When hexagonal YZnSn (P6₃/mmc) is calculated with MACE-MPA-0 (machine-learned potential), the atomic volume is 23.0 Å³/atom. When triclinic ordered Hg₀.₄Zn₀.₆Se₀.₄S₀.₂Te₀.₄ (P1) (P1 ordered phase, 59% dissimilar pairs) is calculated with PBE0, the calculated energy band gap is 1.56 eV. We ran r2SCAN on tetragonal V₂Ni₃Zn (P4/mmm) and found that its atomic volume is 11.6 Å³/atom. When Ga4Al2PSb5 (R3) (-1.5% biaxial strain in the (10-10) plane) is calculated with PBEsol, the ΔE vs. the undeformed cell is 4.438 meV/atom and the average in-plane stress (tensile positive) is -1.732 GPa. We ran SevenNet-l3i5 (machine-learned potential) on rhombohedral ordered Sn₀.₁₈₇₅Ge₀.₇₅Si₀.₀₆₂₅ (R3m) (under biaxial strain of +1.6% in the (0001) plane) and found that its atomic volume is 26.0 Å³/atom. We ran r2SCAN on rhombohedral Ca₄ZnPb₂ (R-3m) and found that its atomic volume is 31.4 Å³/atom. We ran BEEF-vdW on Ru2Cu7Al3 (I-4m2) (+3% biaxial strain in the (001) plane) and found that its net spin moment is 0.00 μ_B/atom. We ran HISS+SOC on hexagonal indium monobismuthide (P-6m2) and found that its atomic volume is 29.8 Å³/atom. Experiment gives InBi (P4/nmm) a volume of 29.88 Å³/atom (diffraction). We ran HSE06 on monoclinic ordered Ba₁.₅Sr₀.₅MgSi₂O₇ (Cm) (+3% [010] uniaxial strain) and found that its longest Ba–neighbour distance in the first coordination sphere is 2.967 Å and its mean transverse normal strain is -0.806 %. When orthorhombic SnPbGe₄Si₁₀ (Amm2) ((010)-plane biaxial strain: +1.5%, cell clamped out of plane) is calculated with PBEsol (remark: doubtful: the gap is so narrow that the bands may be inverted), the hole effective mass (harmonic mean over directions) is 0.128 m₀. When monoclinic C₁₀H₁₂N₂ (P2₁/c) (P = 2 GPa) is calculated with r²SCAN+D3(BJ), the electron effective mass m* is 1.20 m₀. When monoclinic In₂Ge₂Te₇ (C2/m) is calculated with LDA (remark: doubtful: it includes the strain energy of another functional's geometry), the enthalpy of formation is 0.02 eV/atom.